Calculated properties

HSE predicts that PbHgSTe (space group R3m, No. 160) has a computed energy gap of 0.7 eV.
GGA-PBEsol predicts that Mo$_{3}$NbHf$_{2}$ (space group R$\bar{3}$m, No. 166) has a heat of formation of -0.1 eV atom⁻¹.
r²SCAN predicts that Hg4Zn4SeSTe6 (space group No. 1) ((001) plane strained biaxially by +3.6%) has a total energy per atom referenced to zero strain of 18.43 meV per atom and an average in-plane normal stress (+ tensile, − compressive) of 2.679 GPa.
r²SCAN predicts that Mn$_{3}$B$_{4}$ (space group Immm, No. 71) (remark: doubtful: it includes the strain energy of another functional's geometry) has a heat of formation of -0.4 eV atom⁻¹. Experimentally, it has a formation enthalpy of -236.4 kJ/mol (orthorhombic, 298 K).
r²SCAN gives BiPd$_{6}$Sc (space group P4/mmm, No. 123) a near-Fermi-level density of states (DOS, window half-width ≈ 0.2 eV) of 0.315 states/eV per atom.
rev-vdW-DF2 gives LaHI$_{2}$ (space group P6$_{3}$/mmc, No. 194) a cell volume per atom of 30 Å³ per atom.
r²SCAN predicts that Al$_{6}$CuRu$_{2}$ (space group C2/c, No. 15) has a cell volume per atom of 16 Å³ per atom.
HSE06+D3(BJ) gives CS$_{2}$ (space group P6$_{3}$/mmc, No. 194) (P = 1.5 GPa) a computed energy gap of 0.0 eV.
RPA@r²SCAN gives TiMo$_{2}$SiC$_{4}$ (space group P3m1, No. 156) a heat of formation of 0.2 eV atom⁻¹.
SevenNet-l3i5 (machine-learned potential) gives Ni$_{3}$Ge$_{4}$ (space group R$\bar{3}$m, No. 166) a frequency of the lowest Γ-point optical mode (negative values denote imaginary frequencies) of 84.30 1/cm.
r²SCAN+D3(BJ) predicts that bcc SF$_{6}$ (P = 6 GPa) (remark: doubtful: the pseudopotential, basis or grid may have caused an error) has a cell volume per atom of 11 Å³ per atom. In the lab, SF6 (C2/m) at ambient pressure shows a volume of 12.64 Å³/atom (diffraction).
AM05 predicts that Nb2CrMn (space group Fm-3m) has a cell volume per atom of 14 Å³ per atom.
r²SCAN predicts that Al$_{2}$Ga$_{2}$Sc (space group I4/mmm, No. 139) has a density of 4.441 g cm⁻³.
OFR2 gives Au$_{5}$AgP (space group P4/mmm, No. 123) a heat of formation of 0.1 eV atom⁻¹.
PET-MAD-S 1.6+D3(BJ) (machine-learned potential) predicts that BNH$_{2}$ (space group P4$_{3}$2$_{1}$2, No. 96) (P = 2 GPa) (remark: without LO-TO splitting) has a highest Γ-point phonon frequency of 3571 1/cm. When BNH2 (P43212) at ambient pressure is measured, the highest zone-centre phonon is 3442 cm⁻¹ (105 K, ATR infrared spectroscopy).
sX-LDA gives HfMoNb (space group P3m1) (remark: doubtful: it includes the strain energy of another functional's geometry) a total-energy difference E − E_P4/nmm of 28.83 meV per atom.